Calculated properties

| compound | space group | case | method | result | experimental value |
|---|---|---|---|---|---|
| SiC | Cm | - | PBE | a-axis lattice constant 12.83 angstrom; lattice constant b 2.632 angstrom; cell length c 8.683 angstrom; density 2.992 g/cm³; average nearest-neighbor distance 1.750 angstrom; β angle of the conventional unit cell 130.6 degrees | SiC (phase not stated): density 3.16 g/cm³ (ceramic, 293 K, sintered) |
| wurtzite InN | P63mc | +1.5% uniaxial strain along [0001] | PBE | a-axis lattice constant 3.569 angstrom; cell length c 5.878 angstrom; density 6.597 g/cm³; average nearest-neighbor distance 2.188 angstrom; shortest In–X distance (X in the first shell) 2.188 angstrom; largest In–ligand distance in the first coordination shell 2.205 angstrom | unstrained InN (hexagonal, P63mc): a = 3.533, c = 5.693 Å, density 6.88 g/cm³ (298 K) |
| SrPSe3 | P21/c | under biaxial strain of -1.5% in the (001) plane | PBE | a-axis lattice constant 7.015 angstrom; lattice constant b 7.778 angstrom; cell length c 12.08 angstrom; density 4.310 g/cm³; average nearest-neighbor distance 2.405 angstrom; shortest Sr–X distance (X in the first shell) 3.185 angstrom | SrPSe3 (P21/c): a = 6.963 Å (single crystal, single-crystal X-ray diffraction, on the paper's own axes) |
| Al2LuLaO6 | P4/mmm | under 10 GPa pressure | r2SCAN | a-axis lattice constant 3.672 angstrom; cell length c 7.336 angstrom; density 7.788 g/cm³; average nearest-neighbor distance 1.974 angstrom; shortest Lu–X distance (X in the first shell) 2.548 angstrom; largest Lu–ligand distance in the first coordination shell 2.596 angstrom | - |
| Zr2SiGeO8 | Pmmm | - | PBEsol | a-axis lattice constant 3.022 angstrom; lattice constant b 6.511 angstrom; cell length c 6.638 angstrom; density 5.227 g/cm³; average nearest-neighbor distance 1.923 angstrom; shortest Zr–X distance (X in the first shell) 2.002 angstrom | - |
| ReMoNb2S8 | Pmm2 | under uniaxial strain of -1.6% in the [100] direction | PBE+D3(BJ) | a-axis lattice constant 3.153 angstrom; lattice constant b 11.95 angstrom; cell length c 5.573 angstrom; density 5.728 g/cm³; average nearest-neighbor distance 2.405 angstrom; shortest Nb–X distance (X in the first shell) 2.430 angstrom | - |
| Zn2CaSb2 | P-3m1 | under biaxial strain of +3% in the (0001) plane | LDA | a-axis lattice constant 4.500 angstrom; cell length c 7.075 angstrom; density 5.545 g/cm³; average nearest-neighbor distance 2.790 angstrom; shortest Zn–X distance (X in the first shell) 2.695 angstrom; largest Zn–ligand distance in the first coordination shell 2.732 angstrom | unstrained Zn2CaSb2 (P-3m1): a = 4.441, c = 7.464 Å (diffraction) |
| V2ZnO6 | C2 | - | PBEsol | a-axis lattice constant 9.773 angstrom; lattice constant b 3.598 angstrom; cell length c 6.737 angstrom; density 3.723 g/cm³; average nearest-neighbor distance 1.737 angstrom; β angle of the conventional unit cell 97.61 degrees | density 4.38 g/cm³ (single crystal, X-ray density) |
| wurtzite CuH | - | - | PBEsol | a-axis lattice constant 2.828 angstrom; cell length c 4.502 angstrom; density 6.878 g/cm³; average nearest-neighbor distance 1.717 angstrom; shortest H–X distance (X in the first shell) 1.717 angstrom; largest H–ligand distance in the first coordination shell 1.720 angstrom | a = 2.9, c = 4.62 Å (wurtzite (B4)), density 6.38 g/cm³ (298 K) |
| MoAs | I41md | - | PBEsol | a-axis lattice constant 3.328 angstrom; cell length c 11.49 angstrom; density 8.919 g/cm³; average nearest-neighbor distance 2.537 angstrom | - |
| GaTe | - | atomically thin sheet | PBE | a-axis lattice constant 4.175 angstrom; lattice constant b 23.84 angstrom; average nearest-neighbor distance 2.580 angstrom; z_max − z_min of the atomic positions 5.452 angstrom | - |
| In2YN3 | Immm | under biaxial strain of +0.8% in the (001) plane | PBE | a-axis lattice constant 3.403 angstrom; lattice constant b 4.887 angstrom; cell length c 9.892 angstrom; density 7.279 g/cm³; average nearest-neighbor distance 2.351 angstrom; shortest N–X distance (X in the first shell) 2.333 angstrom | - |
| TiTaRu2 | P4/mmm | -1% biaxial strain in the (001) plane | r2SCAN | a-axis lattice constant 3.064 angstrom; cell length c 6.374 angstrom; density 11.96 g/cm³; average nearest-neighbor distance 2.671 angstrom; shortest Ru–X distance (X in the first shell) 2.653 angstrom; largest Ru–ligand distance in the first coordination shell 3.312 angstrom | - |
| Hf2BiKO6 | Pmm2 | under 7.5 GPa pressure | PBEsol | a-axis lattice constant 4.002 angstrom; lattice constant b 8.134 angstrom; cell length c 4.078 angstrom; density 8.770 g/cm³; average nearest-neighbor distance 2.112 angstrom | - |
| Ta2CS2 | - | atomically thin sheet | PBE | a-axis lattice constant 3.287 angstrom; average nearest-neighbor distance 2.342 angstrom; z_max − z_min of the atomic positions 5.620 angstrom | - |
| AlTi4Si3 | Pm | - | r2SCAN | a-axis lattice constant 5.062 angstrom; lattice constant b 3.656 angstrom; cell length c 6.600 angstrom; density 4.115 g/cm³; average nearest-neighbor distance 2.495 angstrom; β angle of the conventional unit cell 90.14 degrees | - |